DFT results

compound & symmetry & case & functional & volume per atom [Å^3/atom] & expt. \\
\hline
Fe2CoNiB4 & Amm2 & biaxial ε∥ = +0.5%, (010) plane & PET-OMat-S (machine-learned potential) & 8 & - \\
BaAgPSe4 & I-4 & - & HSE06 & 34 & - \\
Cs3GaF6 & I4/mmm & - & PBEsol & 21 & Cs3GaF6 (Fm-3m): volume 21.08 Å³/atom (diffraction) \\
In5BiSe4 & Immm & - & r2SCAN & 26 & - \\
AlNbCN & C2/m & - & r2SCAN & 10 & - \\
Sc3Ni & Cmcm & -1.5% biaxial strain in the (001) plane & MACE-MPA-0 (machine-learned potential) & 20 & - \\
Sc2Ni6B & Fm-3m & uniaxial strain ε = +0.8% along [110] & r2SCAN & 12 & - \\
Sr2PtCu & P63/mmc & biaxial ε∥ = +1.5%, (0001) plane & PBEsol & 32 & - \\
Pb3CdSe4 & Amm2 & at a pressure of 4 GPa & rev-vdW-DF2 & 25 & - \\
C4N5O3 & P-1 & at a pressure of 4.5 GPa & LDA & 9 & - \\
MgZn5Se4Te2 & P31m & - & HSE06 & 26 & - \\
Ge7Se6Te & C2/m & - & GAM & 28 & - \\